Simulation summary

DFT-HSE06 gives Zn8S5SeTe2 (P3m1) a theoretical widest gap near the Fermi level of 1.254 eV and a theoretical gap between filled and empty levels of 1.254 eV. SCAN0 predicts that Te(S) (site 1 of 4) in monoclinic SbS2 (C2/m) (4.17% Te substitution) has a theoretical widest gap near the Fermi level of 2.418 eV and a theoretical gap between filled and empty levels of 2.418 eV. DD-r²SCANH gives As(N) (site 6 of 6) in monoclinic YTa3N6 (P2_1/m) (substituted fraction x = 1/24) (remark: doubtful: the cells may differ in a second way, such as a distortion that only some of them made, so their differences needn't come from the stated change) a theoretical widest gap near the Fermi level of 1.261 eV and a theoretical gap between filled and empty levels of 1.261 eV. HSE06+D3(BJ) gives Br(S) (next to 2 Ti and 1 Zr) in monoclinic ordered Zr0.5Ti0.5S2 (C2/m) (substituted fraction x = 1/24) a theoretical widest gap near the Fermi level of 0.663 eV, a theoretical gap between filled and empty levels of 0.266 eV, a net spin moment of the cell of 1 μB and a largest spin moment on one atom of 0.531 μB. DFT-HSE06 predicts that neutral Va(Nb) in monoclinic TaNbO5 (Cc) (28 atoms/cell) has a theoretical widest gap near the Fermi level of 3.074 eV, a theoretical gap between filled and empty levels of 3.074 eV, a net spin moment of the cell of 3 μB and a largest spin moment on one atom of 0.834 μB. r²SCAN+rVV10 gives Y(Ca) in anhydrite III (calcium sulfate) (P6_422) (substituted fraction x = 1/6) a theoretical widest gap near the Fermi level of 5.939 eV and a theoretical gap between filled and empty levels of 0.078 eV. When MgMoO4 (C2/m) is measured, the optical gap is 4.97 eV (the energy at which the edge's Urbach tails converge, from 100 to 500 K, by optical absorption, on a single crystal). mBJ gives Se(Mo) in wolframite-type magnesium molybdate (substituted fraction x = 1/4) a theoretical widest gap near the Fermi level of 3.114 eV and a theoretical gap between filled and empty levels of 3.114 eV. DFT-HSE06 predicts that a neutral S vacancy (site 1 of 3) in Mg2Pb3S3Se2 (Cm) (30-atom cell) has a theoretical widest gap near the Fermi level of 0.649 eV and a theoretical gap between filled and empty levels of 0.649 eV. In experiments on ZnSnO3 (R-3), the optical gap is 3.7 eV (at an unstated temperature, by optical absorption). GW (G₀W₀@r²SCAN) gives ilmenite-type zinc metastannate (R-3) a theoretical widest gap near the Fermi level of 3.534 eV and a theoretical gap between filled and empty levels of 3.534 eV. DFT-HSE06 predicts that O(N) (site 3 of 6) in monoclinic ScAl2B3N6 (Cm) (5.56% O substitution) has a theoretical widest gap near the Fermi level of 1.845 eV, a theoretical gap between filled and empty levels of 1.506 eV, a net spin moment of the cell of 1 μB and a largest spin moment on one atom of 0.216 μB. HSE06+D3 predicts that Si(C) in trigonal Sc2CF2 (P-3m1) (8.33% Si substitution) has a theoretical widest gap near the Fermi level of 1.342 eV and a theoretical gap between filled and empty levels of 1.342 eV. DD-RSH-CAM+SOC gives Na(K) in tetragonal perovskite potassium niobate (substituted fraction x = 1/8) a theoretical widest gap near the Fermi level of 3.870 eV and a theoretical gap between filled and empty levels of 3.870 eV. r²SCAN+D3(BJ) predicts that neutral Au(Rb) in monoclinic RbK3Au2P2 (Pm) (32 atoms/cell) has a theoretical widest gap near the Fermi level of 1.170 eV and a theoretical gap between filled and empty levels of 1.170 eV. DFT-HSE06 gives rhombohedral Ga5AlN4P2 (R3) a theoretical widest gap near the Fermi level of 1.384 eV and a theoretical gap between filled and empty levels of 1.384 eV. In experiments on GaN (hexagonal), the band gap is 3.51 eV (direct, extrapolated to 0 K). PBEsol0 gives B1 gallium nitride a theoretical widest gap near the Fermi level of 2.509 eV and a theoretical gap between filled and empty levels of 2.509 eV. DFT-r2SCAN gives tetragonal Rb2NaScBr6 (I4/m) a theoretical widest gap near the Fermi level of 3.637 eV and a theoretical gap between filled and empty levels of 3.637 eV.